Calculated properties

ordered W0.75Mo0.25Si2 (No. 10) (+1.5% biaxial strain in the (010) plane) was studied in PET-MAD-S 1.6 (machine-learned potential), where its strain energy equals 9.293 meV/atom and its mean in-plane stress σ_∥ (positive = tensile) equals 7.295 GPa.
An ultrathin sheet of In6Te3SeS2 was studied in DFT (PBEsol) (remark: doubtful), where its electron affinity χ equals 4.16 eV.
Within DFT (PBEsol), B1 rubidium chloride is found to have a Hill-averaged Poisson ratio of 0.286, a longitudinal wave velocity of the polycrystalline aggregate of 3.135 km/s, a polycrystalline shear wave velocity of 1.716 km/s and a Θ_D (elastic) of 174.3 K. In the lab, it shows a Poisson's ratio of 0.297 (rock salt, 295 K, Hill average from single-crystal stiffnesses, ultrasonic pulse), a longitudinal speed of sound of 3.094 km/s (rock salt, 300 K, Hill average from single-crystal stiffnesses, ultrasonic pulse), a transverse speed of sound of 1.653 km/s (rock salt, 300 K, Hill average of single-crystal elastic constants, ultrasonic pulse) and a Debye temperature of 161.5 K (NaCl structure, from elastic constants, zero pressure).
B2 GaCo was studied in DFT (PBEsol) (remark: without LO-TO splitting), where its ω_max(Γ) equals 244 cm^-1.
hafnium ditelluride (No. 164) was studied in DFT-LDA, where its minimum optical phonon frequency ω_min at the Γ point (imaginary modes negative) equals 106.4 cm^-1.
Within PBE+D3(BJ), hafnium niobium selenide (HfNbSe4) (No. 10) (at 1 GPa) is found to have an electronic DOS in a window of about ±0.2 eV centered on the Fermi energy of 0.421 states/eV per atom.
A sheet of Bi2Sb4Te9 (+1% biaxial strain in its plane) was studied in PET-MAD-S 1.6+D3(BJ) (machine-learned potential), where its strain energy equals 1.251 meV/atom and its avg. in-plane σ_2D (tension > 0) equals 0.624 N/m.
Within DFT (PBE), SnSi2O6 (C2) (at 3 GPa) is found to have a computed band gap E_g of 3.34 eV.
Mg3N2O8 (No. 14) (+2% uniaxial strain along [001]) was studied in PET-OMAD-S (machine-learned potential), where its volume equals 10.6 Å³/atom.
zirconium niobium silicide (ZrNbSi4) (No. 13) was studied in DFT (PBEsol), where its volume equals 15.2 Å³/atom.
ordered In0.5Al0.5N (No. 156) (+1% uniaxial strain along [0001]) was studied in DFT (PBEsol), where its computed minimum direct band gap equals 0.850 eV. Experimentally, In0.5Al0.5N (alloy, wurtzite, P63mc) has an optical gap of 2.56 eV (film, sputtered on sapphire, degenerate n-type 10^20-10^21 cm-3, Burstein-Moss shifted).
Al3As2Sb (No. 44) (+1.12% shear strain between [100] and [001]) was studied in DFT (PBE), where its strain energy equals 0.438 meV/atom and its τ_shear equals 0.498 GPa.
NbTaY3La3O14 (No. 1) (-1.6% biaxial strain in the (001) plane) was studied in DFT (PBEsol), where its electron effective mass m* equals 1.84 m₀.
Within r2SCAN meta-GGA, strontium cerate (No. 156) (+2.4% biaxial strain in the (0001) plane) is found to have a computed minimum direct band gap of 2.104 eV.
Within r2SCAN meta-GGA, niobium tungsten silicide (NbWSi) (No. 189) (remark: doubtful) is found to have an electronic DOS in a window of about ±0.2 eV centered on the Fermi energy of 0.321 states/eV per atom.
An ultrathin sheet of VTi2S4Se2 (on the lattice of Hf2VS4Se2) was studied in DFT (PBE), where its work function equals 5.83 eV.
AlSi2TaO8 (No. 119) was studied in HSEsol, where its computed band gap E_g equals 5.62 eV.
NiFe intermetallic (No. 166) (+2% uniaxial strain along [11-20]) was studied in DFT (PBE), where its electronic DOS in a window of about ±0.2 eV centered on the Fermi energy equals 0.907 states/eV per atom, its mean Fermi velocity ⟨v_F⟩ equals 3.421 10⁵ m/s, its near-E_F spin polarization equals -48.36 % and its largest on-site spin moment equals 2.409 μB. As measured, unstrained NiFe (alloy, Fm-3m) has an ordered moment of 2.6 μB (for Fe, neutron diffuse scattering).
Within DFT (PBEsol), hafnium tungsten titanium oxide (HfW2TiO8) (No. 6) (-3% uniaxial strain along [010]) is found to have a unit cell dimension a of 4.858 Å, a cell parameter along the b axis of 2.831 Å, a c lattice constant of 9.725 Å, a theoretical density of 8.964 g cm⁻³, a mean NN distance of 1.966 Å and a distance from tungsten to the closest atom in its first coordination shell of 1.943 Å.
Within DFT-LDA, simple cubic antimony (at 6 GPa) is found to have an electronic DOS in a window of about ±0.2 eV centered on the Fermi energy of 0.445 states/eV per atom and a mean Fermi velocity ⟨v_F⟩ of 16.23 10⁵ m/s.
magnesium oxide (No. 216) was studied in DFT (PBE), where its formation energy from the elements equals -2.57 eV/atom. Experimentally, MgO (periclase, Fm-3m) has a formation enthalpy of -143.84 kcal/mol.
scandium cobalt carbide (Sc3CoC4) (No. 71) (-2% uniaxial strain along [100]) was studied in DFT (PBEsol), where its electronic DOS in a window of about ±0.2 eV centered on the Fermi energy equals 0.388 states/eV per atom, its strain energy equals 3.635 meV/atom and its uniaxial normal stress (compression negative) equals -5.179 GPa.
ordered Ge1.5Si1.5N4 (No. 5) (+1.6% uniaxial strain along [001]) was studied in DFT (PBEsol), where its unit cell dimension a equals 9.414 Å, its cell parameter along the b axis equals 6.604 Å, its c lattice constant equals 6.682 Å, its theoretical density equals 4.691 g cm⁻³, its mean NN distance equals 1.766 Å and its distance from germanium to the closest atom in its first coordination shell equals 1.835 Å.
tungsten rhenium oxide (WReO6) (No. 123) (at 4 GPa) was studied in DFT (PBEsol), where its computed band gap E_g equals 0.00 eV.
Sc2Sb2S3Te3 (Cm) was studied in DFT (PBEsol), where its volume equals 26.8 Å³/atom.
Within DFT (PBE), cadmium magnesium oxide (CdMg2O3) (No. 119) is found to have a theoretical density of 4.233 g cm⁻³, a mean NN distance of 2.035 Å, a unit cell dimension a of 3.371 Å, a c lattice constant of 14.43 Å and a ⟨d⟩ from the Mg site to its 4 NNs of 2.003 Å.
lanthanum aluminum lutetium oxide (La2AlLuO6) (No. 6) (+1.6% biaxial strain in the (001) plane, other dimensions held) was studied in DFT (PBE), where its electron effective mass m* equals 0.52 m₀.
Within DFT (PBEsol), γ-TiCu (P4/nmm) (at 5 GPa) is found to have a computed band gap E_g of 0.00 eV.
rock-salt potassium iodide was studied in DFT-LDA, where its bulk modulus B equals 17 GPa. Measurements on it find a bulk modulus of 11.7 GPa.
Within WC, a sheet of GaCl3 is found to have an electron affinity χ of 3.93 eV.
Within DFT (PBEsol), PbSi2N4 (No. 9) is found to have an electron effective mass m* of 0.25 m₀.
Within optB86b-vdW, NiCu2Al intermetallic (No. 10) (+0.5% biaxial strain in the (001) plane) is found to have an electronic DOS in a window of about ±0.2 eV centered on the Fermi energy of 0.445 states/eV per atom and a mean Fermi velocity ⟨v_F⟩ of 5.384 10⁵ m/s.